Computed values

compound  symmetry  case  theory  remark  result  experimental value
CsCl-type TiAu  -  at 7.5 GPa  LDA (VWN)  -  DOS near E_F (about ±0.2 eV) 1.735 states/eV per atom; Fermi-surface average of v_F 2.670 10⁵ m/s; highest spin moment of any atom 0.001 μ_B  TiAu (orthorhombic Pmma) at ambient pressure: ordered moment = 0.15 μB (for Ti, neutron diffraction)
TaN  P-62m  -  TPSS  -  DOS near E_F (about ±0.2 eV) 0.096 states/eV per atom; total energy with respect to the WC structure type 7.040 meV per atom  -
Ba2RuFeSe6  Fm-3m  -  PBEsol+SOC  -  DOS near E_F (about ±0.2 eV) 1.079 states/eV per atom; highest spin moment of any atom 2.819 μ_B; maximum absolute local orbital moment 0.075 μ_B  -
NiAg3Cu4  P2/m  -  r2SCAN  -  DOS near E_F (about ±0.2 eV) 0.384 states/eV per atom  -
iodine (I)  I4/mmm  -  r2SCAN+D3(BJ)  -  DOS near E_F (about ±0.2 eV) 0.479 states/eV per atom; Fermi-surface average of v_F 12.86 10⁵ m/s  -
Sr₂HfPbSe₆  P4mm  -  PBEsol  -  DOS near E_F (about ±0.2 eV) 0.403 states/eV per atom  -
Hf₂Pt₃Cu₃  Pmmm  -  PBEsol  -  DOS near E_F (about ±0.2 eV) 0.710 states/eV per atom  -
V₂CoNiSi₂  P-4m2  (001) plane strained biaxially by +1%  PBEsol  -  DOS near E_F (about ±0.2 eV) 1.085 states/eV per atom; highest spin moment of any atom 0.185 μ_B; E_strain 2.575 meV per atom; mean in-plane normal stress in the tension-positive convention 3.189 GPa  -
Mo₃Pt₂Cu₃  R32  -  vdW-DF2  -  DOS near E_F (about ±0.2 eV) 0.573 states/eV per atom  -
full-Heusler FeCo₂Ga  -  at 6 GPa  LDA  -  DOS near E_F (about ±0.2 eV) 0.524 states/eV per atom; Fermi-surface average of v_F 3.691 10⁵ m/s; spin polarisation near the Fermi level -15.87 %; highest spin moment of any atom 2.563 μ_B  -
Ti5Ru3  P4/mmm  +2.4% biaxial strain in the (100) plane  TM  -  DOS near E_F (about ±0.2 eV) 0.782 states/eV per atom  -
Pt3Ir2Co5  P3m1  +2.25% biaxial strain in the (0001) plane  PBEsol  -  DOS near E_F (about ±0.2 eV) 1.250 states/eV per atom; spin polarisation near the Fermi level -21.65 %; highest spin moment of any atom 1.921 μ_B; mean in-plane normal stress in the tension-positive convention 10.63 GPa  -
aluminum phosphide (AlP)  P6₃/mmc  -  HSE06  -  DOS near E_F (about ±0.2 eV) 0.046 states/eV per atom  -
NiAl₂  Fm-3m  lattice fixed to that of NiSi₂  LDA (VWN)  -  DOS near E_F (about ±0.2 eV) 0.392 states/eV per atom; Fermi-surface average of v_F 9.474 10⁵ m/s; highest spin moment of any atom 0.000 μ_B  -
TaWMoS₆  Cm  (001) plane strained biaxially by +2%  LDA  -  DOS near E_F (about ±0.2 eV) 0.305 states/eV per atom  -
EuMg₂Ge₂  I4/mmm  -  r2SCAN  -  DOS near E_F (about ±0.2 eV) 0.504 states/eV per atom; spin polarisation near the Fermi level 62.13 %; highest spin moment of any atom 6.532 μ_B  -
CoNiAl₂  Fm-3m  lattice fixed to that of NiAgAl₂  HSE06  -  DOS near E_F (about ±0.2 eV) 0.219 states/eV per atom; spin polarisation near the Fermi level -0.37 %; highest spin moment of any atom 1.715 μ_B  -
AgScInAl  Pmmm  under uniaxial strain of -0.75% in the [010] direction  SCAN+rVV10  -  DOS near E_F (about ±0.2 eV) 0.475 states/eV per atom; Fermi-surface average of v_F 6.715 10⁵ m/s; E_strain 0.503 meV per atom; uniaxial stress (+ tensile, − compressive) -0.839 GPa  -
Hf₂Sn  I4/mcm  -  r2SCAN  doubtful  DOS near E_F (about ±0.2 eV) 0.309 states/eV per atom  -
CuCo₂CrO₄  C2/m  -  r2SCAN  -  DOS near E_F (about ±0.2 eV) 0.099 states/eV per atom; spin polarisation near the Fermi level -3.73 %; highest spin moment of any atom 3.696 μ_B  -
BeCu₃Te₄  P-43m  -  r2SCAN  -  DOS near E_F (about ±0.2 eV) 0.583 states/eV per atom  -
Ti3Mo4  I4/mmm  -1.6% biaxial strain in the (001) plane  HSEsol  -  DOS near E_F (about ±0.2 eV) 0.754 states/eV per atom; E_strain 9.413 meV per atom; mean in-plane normal stress in the tension-positive convention -6.598 GPa  -
B2 PtTi  Pm-3m  at 16 GPa  PBEsol  -  DOS near E_F (about ±0.2 eV) 1.310 states/eV per atom; Fermi-surface average of v_F 4.234 10⁵ m/s; c11 212.9 GPa; c12 302.4 GPa; c44 77.76 GPa  -
Y₃Ir₂AgIn₃  P-62m  at 8 GPa  LDA  -  DOS near E_F (about ±0.2 eV) 0.633 states/eV per atom  -
Ag₂InBi₃  Amm2  (001) plane strained biaxially by +0.5%  MGGAC  -  DOS near E_F (about ±0.2 eV) 0.401 states/eV per atom  -
HfAu4  I4/m  on the lattice of TiAu4  HSE06  -  DOS near E_F (about ±0.2 eV) 0.151 states/eV per atom  -
WAl₂OF₅  I4mm  lattice fixed to that of WTl₂OF₅  LDA  doubtful: the average over energy may be far from the value at the Fermi level itself, and can even change the other way  DOS near E_F (about ±0.2 eV) 0.609 states/eV per atom  -
Ag4Ru5  I4/mmm  -  PBEsol  -  DOS near E_F (about ±0.2 eV) 0.861 states/eV per atom  -
CeAu₂Ga₂  I4/mmm  -  PBEsol  doubtful  DOS near E_F (about ±0.2 eV) 1.772 states/eV per atom; highest spin moment of any atom 0.688 μ_B  -
Sr₂PdAg  P2₁/m  -  revTPSS  -  DOS near E_F (about ±0.2 eV) 0.498 states/eV per atom  -
MoRuGe  P-6m2  -  HSE06  -  DOS near E_F (about ±0.2 eV) 0.235 states/eV per atom; Fermi-surface average of v_F 7.196 10⁵ m/s  -
WMn2Ge  P4/mmm  +1.5% biaxial strain in the (001) plane  r2SCAN-L  -  DOS near E_F (about ±0.2 eV) 0.396 states/eV per atom; Fermi-surface average of v_F 3.531 10⁵ m/s; E_strain 9.055 meV per atom; mean in-plane normal stress in the tension-positive convention 6.442 GPa  -